How well do first-principles methods describe C18H12AuS12 (P-1)?

Volume: lab: 13.08 Å³/atom (300 K, diffraction); 12.71 Å³/atom (9 K, diffraction) | calculated: HSE06+D3(BJ) 12.56 Å³/atom; r2SCAN+rVV10 12.63 Å³/atom; DFT (LDA) 11.57 Å³/atom; rVV10 12.84 Å³/atom; r2SCAN+D3(BJ) 12.71 Å³/atom